Computed values

## monoclinic TaSCl3 (space group Pc, no. 7)
HSE results
calculated energy band gap: 3.15 eV

## tetragonal Ni3TiP (space group P4/nmm, no. 129)
the learned potential PET-OMATPES, at its own relaxed structure and not DFT's results
volume after relaxation with a machine learning potential: 11.69 Å³ per atom
formation energy ΔE_f with structures relaxed and evaluated by a machine-learned interatomic potential: -0.624 eV/atom
ΔE_MLIP vs. competing phases (all phases MLIP-relaxed): 72 meV per atom

## hexagonal ZnBaSi (space group P6_3/mmc, no. 194)
GGA-PBE results
formation energy from the elements: -0.40 eV/atom

## triclinic Fe3YCaO8 (space group P1, no. 1)
r²SCAN results
calculated density: 4.58 g/cm3
ΔE vs. competing phases: 45 meV per atom
energy of cohesion: 5.55 eV/atom

## monoclinic W9O25Cl4 (space group Pc, no. 7)
r²SCAN results
V/N: 15.7 Å³ per atom

## quartz-type BPO4 (space group P3_121, no. 152)
the RPA on formation and cohesion (on PBEsol's orbitals) results
E_f (RPA): -2.39 eV/atom
E_coh (RPA): 5.47 eV/atom

## orthorhombic PdKTe (space group Pmma, no. 51)
r²SCAN+rVV10 results
V/N: 30.6 Å³ per atom

## Ti4TcSi3 (space group I4/mcm)
r²SCAN results
net spin moment: 0.00 μB/atom

## monoclinic ordered Hf0.75Ti0.25O2 (space group P2, no. 3)
r²SCANh results
net spin moment: 0.00 μB/atom

## rhombohedral ScLiCs2I6 (space group R-3m, no. 166)
r²SCAN results
r2SCAN electronic dielectric constant: 3.91

## monoclinic CoMnO4H (space group P2_1, no. 4)
r²SCAN+rVV10 results
net spin moment: 0.00 μB/atom

## LaScSe3 (space group Cmcm)
r²SCANh results
formation energy from the elements: -2.24 eV/atom

## Na2MgTe2 (space group Ibam)
r²SCAN+rVV10 results
net spin moment: 0.00 μB/atom

## cubic Al12ZrMg12Ca4 (space group I-43m, no. 217)
r²SCAN results
formation energy from the elements: -0.16 eV/atom

## monoclinic MoLa2Sr2O8 (space group C2/m, no. 12)
HSE results
calculated E_g^dir: 3.96 eV

## LiBa3 (space group Pm-3m)
r²SCAN results
maximum atomic magnetic moment μ_max: 0.05 μ_B
magnetisation μ_0M: 0.02 T
absolute DOS spin polarization at E_F: 13 %
energy gain of the FM state over the most stable alternative spin configuration: 1 meV per magnetic atom

## tetragonal OsCsTeO6 (space group P-4m2, no. 115)
r²SCAN+rVV10 results
formation energy from the elements: -1.40 eV/atom

## O3-CrKS2
PBE+U results
phonon frequency with the largest IR intensity: 286 cm-1
integrated molar absorption coefficient of the strongest IR line: 796 km/mol per formula unit
volume-normalized sum of all IR mode intensities: 12.02 km/mol per Å³
relative contribution of the strongest band to the total infrared intensity: 78 %
highest zone-centre vibrational wavenumber excluding the longitudinal-optical (LO) shift: 323 cm-1

## rhombohedral Ta2CaO6 (space group R3, no. 146)
r²SCANh results
V/N: 13.1 Å³ per atom
lab value: Ta2CaO6 (Pnma): volume 12.41 Å³/atom (diffraction)

## Hf3WOs4 (space group I4/mmm)
r²SCAN results
net spin moment: 0.00 μB/atom

## orthorhombic ThInBaCsTe5 (space group Cmc2_1, no. 36)
r²SCAN+rVV10 results
V/N: 39.8 Å³ per atom

## rhombohedral SnP2Se6 (space group R3, no. 146)
HSE06 with spin-orbit coupling results
E_g,dir − E_g (HSE06+SOC): 0.15 eV
HSE06 band gap reduction due to spin-orbit coupling: 0.02 eV

## orthorhombic CuTi (space group Pmma, no. 51)
GGA-PBE results
calculated energy band gap: 0.00 eV

## tetragonal VPbO3 (space group P4/nmm, no. 129)
r²SCAN results
calculated density: 6.67 g/cm3
energy of cohesion: 5.14 eV/atom